Calculated properties

We ran HSE03 on the (11-20) surface of ScGaZnO4 (R3m) (6.5 Å film) and found that its calculated energy band gap is 4.10 eV. When As<sub>Ge</sub> (site 5 of 7) in monoclinic Sn<sub>3</sub>Si<sub>4</sub>Ge<sub>7</sub> (Cm, no. 8) (As doping level: 14.3%) is calculated with DFT (PBEsol) (remark: doubtful: the k-mesh, or the interpolation on it, may be too coarse), the a-axis lattice constant is 17.51 angstrom, the b lattice parameter is 4.191 angstrom, the c is 9.958 angstrom, the mean dopant-site bond length (CN = 4) is 2.520 angstrom and the change in cell volume per atom is 0.480 %. We ran r2SCAN meta-GGA on neutral Va<sub>Hf</sub> in cubic Laves phase HfV<sub>2</sub> (vanadium-rich, 24 atoms/cell) and found that its ΔE<sub>f</sub> is 3.13 eV. We ran PET-OMat-S+D3(BJ) (machine-learned potential) on neutral Se<sub>Te</sub> in trigonal WMoSe<sub>3</sub>Te (P3m1, no. 156) (24-atom supercell, referenced to the pure elements) and found that its ΔE<sub>f</sub> is -0.75 eV. We ran PBE+D3(BJ) on a sheet of CdI2-type MgI2 (P-3m1) (2 layers) and found that its calculated direct gap E<sub>g</sub>,dir is 3.948 eV. When neutral Vac<sub>Sn</sub> in rhombohedral ordered SnSe<sub>0.5</sub>Te<sub>0.5</sub> (R-3m, no. 166) (28-atom supercell, referenced to the pure elements) is calculated with DFT (PBEsol) (remark: doubtful), the ΔE<sub>f</sub> is 0.57 eV. We ran DFT-LDA on rhombohedral MgCd<sub>3</sub>Pb<sub>2</sub>O<sub>8</sub> (R-3m, no. 166) and found that its calculated energy band gap is 0.00 eV. When a sheet of orthorhombic germanium(II) sulfide (Pnma, no. 62) (3 ML) is calculated with HSE06@PBE, the calculated direct gap E<sub>g</sub>,dir is 1.994 eV. In experiments on bulk GeS (Pnma), the smallest direct gap is 1.59 eV (single crystal, 295 K, photoreflectance). We ran DFT (PBEsol) on Si<sub>Sb</sub> (site 5 of 6) in trigonal ordered In<sub>0.5</sub>Al<sub>0.5</sub>Sb (P3m1, no. 156) (1 out of 18) and found that its a-axis lattice constant is 4.463 angstrom, its c is 21.84 angstrom, its mean dopant-site bond length (CN = 4) is 2.515 angstrom and its change in cell volume per atom is -1.539 %. We ran DFT-LDA on a sheet of rhombohedral GST-124 (GeSb<sub>2</sub>Te<sub>4</sub>) (R3m, no. 160) (2 ML) (remark: doubtful) and found that its work function φ is 3.71 eV. We ran DFT (PBE) on the (100) tetragonal LaIr<sub>2</sub>Si<sub>2</sub> surface (I4/mmm, no. 139) (4.1-Å-thick slab) and found that its work function φ is 4.06 eV. When the (11-20) θ-tantalum(III) nitride surface (P-6m2, no. 187) (7.3-Å-thick slab) is calculated with PW91 (remark: doubtful: it includes the strain energy of another functional's geometry), the surface energy σ is 3.29 J m-2. When monoclinic Bi<sub>2</sub>Sb<sub>2</sub>Se<sub>3</sub>TeS<sub>2</sub> (Pm, no. 6) is calculated with PBEsol+D3(BJ), the calculated energy band gap is 0.16 eV. We ran DFT (PBEsol) on double perovskite La<sub>2</sub>CrFeO<sub>6</sub> (R-3, no. 148) and found that its a-axis lattice constant is 5.520 angstrom and its c is 13.20 angstrom. We ran PW91 on monoclinic Co<sub>4</sub>HfZrSi<sub>4</sub> (C2/m, no. 12) and found that its DOS near E<sub>F</sub> (about ±0.2 eV) is 0.552 states/eV per atom. We ran DFT (PBE) on the (10-10) hexagonal HfMoP surface (P-62m, no. 189) (6.0-Å-thick slab) and found that its surface energy σ is 2.20 J m-2. When neutral Sb<sub>i</sub> in rhombohedral ordered In<sub>0.8</sub>Ga<sub>0.2</sub>Sb (R3m, no. 160) (30-site supercell) is calculated with DFT (PBEsol), the maximum host-atom displacement Δr<sub>max</sub> is 1.556 angstrom. We ran r2SCAN meta-GGA on the (010) monoclinic RbAuI<sub>3</sub> surface (C2/m, no. 12) (11.8-Å-thick slab) and found that its calculated energy band gap is 1.01 eV. Measurements on bulk RbAuI3 (distorted double perovskite, monoclinic, C2/m) find a band gap of 1.11 eV (powder absorption spectroscopy). We ran DFT (PBE) on the (001) surface of TiO2(B) (C2/m) (12.7 Å film) and found that its E<sub>vac</sub> − E<sub>VBM</sub> is 6.91 eV. When TiO2 (P42/mnm) is measured, the ionisation energy is 7.36 eV (single crystal, (001) face, photoelectron spectroscopy). When Mn2Fe2Co (C2/m) is calculated with DFT (PBEsol), the net magnetic moment μ is 1.60 μ_B/atom. We ran DFT (PBEsol) on the (11-20) hexagonal HfWN<sub>2</sub> surface (P-6m2, no. 187) (8.8-Å-thick slab) and found that its work function φ is 4.26 eV. When a sheet of monoclinic ordered In<sub>0.5</sub>Ga<sub>0.5</sub>Se (Cm, no. 8) (3 ML) is calculated with PBEsol+D3, the EA is 4.08 eV. When Ta<sub>Nb</sub> (site 2 of 2) in rhombohedral NaLiNb<sub>2</sub>O<sub>6</sub> (R3, no. 146) (1 out of 8) is calculated with DFT (PBE) (remark: doubtful), the substitution energy E<sub>sub</sub> is -0.54 eV. We ran PET-MAD-S 1.6 (machine-learned potential) on monoclinic TiIrSi<sub>2</sub> (P2<sub>1</sub>/m, no. 11) and found that its incompressibility is 171 GPa. When rhombohedral MoSTe (R3m, no. 160) is calculated with SevenNet-0+D3(BJ) (machine-learned potential), the atomic volume is 20.2 Å³/atom. We ran r2SCAN meta-GGA on tetragonal IrCuAl<sub>4</sub> (I422, no. 97) and found that its DOS near E<sub>F</sub> (about ±0.4 eV) is 0.368 states/eV per atom. When the (001) tetragonal Fe<sub>2</sub>CoO<sub>3</sub> surface (I4/mmm, no. 139) (6.3-Å-thick slab) is calculated with DFT (PBEsol), the calculated energy band gap is 0.00 eV. We ran DFT (PBE) on tetragonal nickel (Ni) (I4/mmm, no. 139) and found that its DOS near E<sub>F</sub> (about ±0.4 eV) is 1.553 states/eV per atom, its spin polarisation of the electronic states near the Fermi level is -67.79 %, its maximum spin magnetic moment on a single atom is 0.639 μ_B, its direction-averaged Drude plasma frequency is 6.963 eV, its Drude plasma frequency for light polarized in the basal plane is 6.960 eV and its Drude plasma frequency for light polarized along c is 6.968 eV. As measured, Ni (Fm-3m) has an ordered moment of 0.6 μB (for Ni, reduced to saturation at 0 K), a plasma energy of 4.88 eV (Drude fit by eye to infrared optical constants) and a plasma energy of 4.9 eV. When the (001) orthorhombic CoAl<sub>6</sub> surface (Immm, no. 71) (9.8-Å-thick slab) is calculated with DFT (PBE), the mean distance to the closest neighbouring atom is 2.634 angstrom, the film thickness measured between the outermost atomic centers is 8.218 angstrom and the minimum distance between any two atoms is 2.490 angstrom. When the (11-20) rhombohedral ordered CdSe<sub>0.5</sub>Te<sub>0.5</sub> surface (R3m, no. 160) (8.9-Å-thick slab) is calculated with MACE-MPA-0 (machine-learned potential), the surface energy σ is 0.18 J m-2. We ran DFT (PBEsol) on Sb<sub>Al</sub> in hexagonal YRu<sub>3</sub>Al<sub>2</sub> (P6/mmm, no. 191) (1 out of 12) (remark: doubtful: the average over energy may be far from the value at the Fermi level itself, and can even change the other way) and found that its DOS near E<sub>F</sub> (about ±0.4 eV) is 1.095 states/eV per atom. We ran revPBE on the (0001) surface of HfZr3 (P63/mmc) (7.6 Å film) and found that its work function φ is 4.18 eV.